V2SSe3 in P3m1, #156; PBE+D3(BJ); magnetic moment: 0.28 μ_B/atom
GdN in Fm-3m, at 4 GPa; DFT (r2SCAN); magnetic moment: 3.50 μ_B/atom [experimental value: GdN (Fm-3m) at ambient pressure: saturation moment per atom = 3.3 μB (0 K)]
Cr6Cd4O13 in I-43m, #217; DFT (r2SCAN); magnetic moment: 0.78 μ_B/atom
CrLiSi2O6 in C2/c, #15, ferromagnetically ordered; PBE+U; magnetic moment: 0.30 μ_B/atom
MnFeAs in P42/nmc, #137, cell parameters taken from LiMnAs; BLYP; magnetic moment: 0.92 μ_B/atom
RuCoPtNi in Pmmm; DFT (PBE); magnetic moment: 0.69 μ_B/atom
Mn3OF5 in P-1; DFT (PBEsol) (remark: not the ground state); magnetic moment: 1.56 μ_B/atom
BaPbRu2O6 in P42/mcm; LAK; magnetic moment: 0.41 μ_B/atom
Ru3Sr2BaO9 in P4/mmm, #123, -0.5% (100) biaxial strain; DFT (PBEsol) (remark: doubtful); magnetic moment: 0.32 μ_B/atom
Fe2DySi2 in I4/mmm, #139; DFT (PBEsol); magnetic moment: 1.06 μ_B/atom
Al2CuCo2 in R-3m, #166, -1.2% (0001) biaxial strain; DFT (PBE) (remark: doubtful); magnetic moment: 0.50 μ_B/atom
CrTi2HfN4 in Pmmm, +1% biaxial strain in the (001) plane; rVV10; magnetic moment: 0.21 μ_B/atom
EuPdIn4 in Cmcm; PBE+U; magnetic moment: 0.00 μ_B/atom
cubic MnRb2F6; optB88-vdW+U; magnetic moment: 0.33 μ_B/atom
BiMn2Cl in P3m1, #156, external pressure of 1.5 GPa; DFT (PBE); magnetic moment: 0.00 μ_B/atom
OsZnBa2O6 in Fm-3m, #225, external pressure of 3 GPa; HSEsol; magnetic moment: 0.20 μ_B/atom
FeY2NaO6 in R-3, #148; PBE0; magnetic moment: 0.30 μ_B/atom
Al9Fe8V13 in R3m, #160; DFT (PBE); magnetic moment: 0.08 μ_B/atom
Li6TiMn2F18 in P-3m1; DFT (r2SCAN); magnetic moment: 0.22 μ_B/atom
V2BaO6 in C222, #21; DFT (r2SCAN); magnetic moment: 0.00 μ_B/atom
NiSnPF in P4/mmm, #123, external pressure of 4 GPa; TPSS; magnetic moment: 0.19 μ_B/atom
FeZnO2 in P4/mmm, #123; AM05; magnetic moment: 0.77 μ_B/atom
Fe3Co2Ni in P4/mmm, +3% uniaxial strain along [001]; DFT (LDA); magnetic moment: 1.95 μ_B/atom
FeCd2GeO5 in P4/nmm, #129; DFT (r2SCAN); magnetic moment: 0.46 μ_B/atom
Re2O4Cl5 in P1, #1, +0.75% (001) biaxial strain; r2SCAN+rVV10; magnetic moment: 0.09 μ_B/atom
CoNaGeO4 in P6222, #180; PBE+U; magnetic moment: 0.19 μ_B/atom
AgNi4Er in F-43m, #216; DFT (PBEsol) (remark: doubtful: the run may have ended in a false, metastable or unconverged electronic or spin state); magnetic moment: 0.66 μ_B/atom
Tl2InCrF6 in Fm-3m; DFT (r2SCAN); magnetic moment: 0.00 μ_B/atom
CrZrN2 in P4/mmm, #123, +2.25% (001) biaxial strain; DFT (LDA); magnetic moment: 0.73 μ_B/atom
Fe4Co3Pt in P4/mmm; revPBE; magnetic moment: 2.15 μ_B/atom
CoAg in Cmmm; DFT (LDA); magnetic moment: 0.83 μ_B/atom
Ni3Pd in P4/mmm, #123; SCAN; magnetic moment: 0.62 μ_B/atom [experimental value: Ni0.75Pd0.25 (alloy, Fm-3m): saturation moment per atom = 0.59 μB]